Compound	Symmetry	System	Method	Result	experiment
Ga5P2Sb3	Imm2	(100) surface, 8.3 Å film	HSE06	calculated minimum direct energy gap 1.461 eV	GaP0.40Sb0.60 (alloy, zinc blende, F-43m): band gap = 1.04 eV (film, 300 K, spectroscopic ellipsometry)
Rb$_{4}$Al$_{3}$InBi$_{4}$H$_{4}$	P3m1	-	PBEsol+D3(BJ)	conduction-band effective mass 0.04 mₑ	-